{"formula": "ordered Sn0.5Si0.25Ge0.25", "sg": "Imm2", "xc": "DFT-PBE", "volume [Å³/atom]": 29}
{"formula": "β-NaFeO2-type MgSiN2", "xc": "PET-OMat-S+D3(BJ) (machine-learned potential)", "volume [Å³/atom]": 11}
{"formula": "ordered Ba0.5Sr0.5Hf0.5Zr0.5O3", "sg": "F-43m", "xc": "MACE-MPA-0 (machine-learned potential)", "volume [Å³/atom]": 15}
{"formula": "Sb2O2BrI", "sg": "P4mm", "xc": "DFT (LDA)", "volume [Å³/atom]": 20}
{"formula": "antiferrodistortive SrTiO3", "xc": "DFT (LDA)", "volume [Å³/atom]": 11, "experiment": "volume = 11.84 Å³/atom (diffraction)"}
{"formula": "delta-WN", "xc": "DFT-PBEsol", "volume [Å³/atom]": 10, "experiment": "volume = 10.23 Å³/atom (diffraction)"}
{"formula": "ordered LuTa0.5Nb0.5O4", "sg": "P2", "xc": "MACE-MPA-0 (machine-learned potential)", "volume [Å³/atom]": 12}
{"formula": "NiSi", "sg": "Pmmn", "xc": "MACE-MPA-0 (machine-learned potential)", "remark": "doubtful: it relaxed to a cell whose proportions differ from the given one's by over 8%", "volume [Å³/atom]": 12, "experiment": "NiSi (Pnma): volume = 12.09 Å³/atom (diffraction)"}
{"formula": "Ga2AlP3", "sg": "I-4m2", "xc": "DFT-r2SCAN", "volume [Å³/atom]": 20}
{"formula": "ordered In1.5Ga1.5BN4", "sg": "Cm", "xc": "GFN1-xTB (tight binding)", "volume [Å³/atom]": 13}
{"formula": "Ge2Sb4S3Te5", "sg": "Pm", "xc": "DFT (LDA)", "volume [Å³/atom]": 27}
{"formula": "ordered Li4Au2GaAs0.5P0.5", "sg": "Pm", "xc": "PET-OMat-S (machine-learned potential)", "volume [Å³/atom]": 15}
{"formula": "ordered W0.25Mo0.75Se0.25S1.25Te0.5", "sg": "Pm", "xc": "optB88-vdW", "volume [Å³/atom]": 21}
{"formula": "NaPH6", "sg": "R-3m", "xc": "DFT-PBE", "volume [Å³/atom]": 9}
{"formula": "MoSSe", "sg": "Pm", "xc": "PET-MAD-S 1.6+D3(BJ) (machine-learned potential)", "volume [Å³/atom]": 19}
{"formula": "Pb2HfSnO6", "sg": "Pmm2", "xc": "MACE-MPA-0 (machine-learned potential)", "volume [Å³/atom]": 14}
{"formula": "scheelite-type SrMoO4", "xc": "PET-OMat-S (machine-learned potential)", "volume [Å³/atom]": 15, "experiment": "volume = 14.59 Å³/atom (diffraction)"}
{"formula": "ordered AlAs0.25P0.75", "sg": "P-43m", "xc": "DFT-PBEsol", "volume [Å³/atom]": 21}
{"formula": "VTaC2", "sg": "R-3m", "xc": "DFT-PBE", "volume [Å³/atom]": 10}
{"formula": "rock-salt NaH", "xc": "DFT-PBE", "volume [Å³/atom]": 14, "experiment": "volume = 14.53 Å³/atom (diffraction)"}
{"formula": "TeSe", "sg": "P4/mmm", "xc": "PET-OMat-S (machine-learned potential)", "volume [Å³/atom]": 28}
{"formula": "Ga4Al2SbAs5", "sg": "Cm", "xc": "PET-OMAD-S (machine-learned potential)", "volume [Å³/atom]": 24}
{"formula": "Ca4BiSbO", "sg": "Cmcm", "xc": "DFT-PBE", "volume [Å³/atom]": 26}
{"formula": "Ga3Al2As2Sb3", "sg": "R3m", "xc": "DFT-PBE", "volume [Å³/atom]": 27}
{"formula": "antiperovskite Na3OCl", "xc": "PET-MAD-S 1.6 (machine-learned potential)", "volume [Å³/atom]": 18, "experiment": "volume = 18.18 Å³/atom (diffraction)"}
{"formula": "ordered Na0.25Li0.75H2OCl", "sg": "C2/m", "xc": "DFT-r2SCAN", "volume [Å³/atom]": 12}
{"formula": "ordered Cd0.375Mg0.125Zn0.5S0.625Se0.375", "sg": "Cm", "xc": "DFT-PBE", "volume [Å³/atom]": 24}
{"formula": "Hf3TaWC5", "sg": "Imm2", "xc": "DFT-PBEsol", "volume [Å³/atom]": 11}
{"formula": "Pt3ZnS6", "sg": "Cmmm", "xc": "SevenNet-0 (machine-learned potential)", "volume [Å³/atom]": 19}
{"formula": "W6C5", "sg": "C2/m", "xc": "DFT-PBEsol", "volume [Å³/atom]": 11}
{"formula": "cubic K2SiF6", "xc": "SevenNet-0 (machine-learned potential)", "volume [Å³/atom]": 16, "experiment": "volume = 14.99 Å³/atom (diffraction)"}
{"formula": "ordered Ga0.25Al0.75P0.25Sb0.5As0.25", "sg": "Pm", "xc": "PET-OMAD-S (machine-learned potential)", "volume [Å³/atom]": 25}